orthorhombic VO2 (space group Pbcn, no. 60) / SCAN+rVV10 / density of states within about 0.4 eV of the Fermi energy: 0.299 states/eV per atom / spin polarisation of the electronic states near the Fermi level: 99.94 % / largest local magnetic moment (spin contribution): 1.131 μ_B
kesterite-type ZnCu2GeSe4 / HSE / computed energy band gap: 1.24 eV; vs measured: band gap = 1.38 eV (powder, diffuse reflectance)
rhombohedral In5As4Sb (space group R-3m, no. 166) / DFT-LDA / density of states within about 0.2 eV of the Fermi energy: 0.564 states/eV per atom
monoclinic Mo4V5CrCo2 (space group C2/m, no. 12) / r²SCAN / average volume per atom: 13.3 Å³/atom
rhombohedral Mg2Mn2S3Se (space group R3m, no. 160), on the lattice of Mg2Cd2S3Se / HSE / largest local magnetic moment (spin contribution): 4.545 μ_B
monoclinic Pd5Ag (space group C2/m, no. 12) / HSE / average volume per atom: 15.4 Å³/atom
trigonal HfSnS4 (space group P-3m1, no. 164) / rev-vdW-DF2 / computed energy band gap: 0.99 eV
NiAuIn4 (space group P4/mmm) / r²SCAN / average volume per atom: 21.5 Å³/atom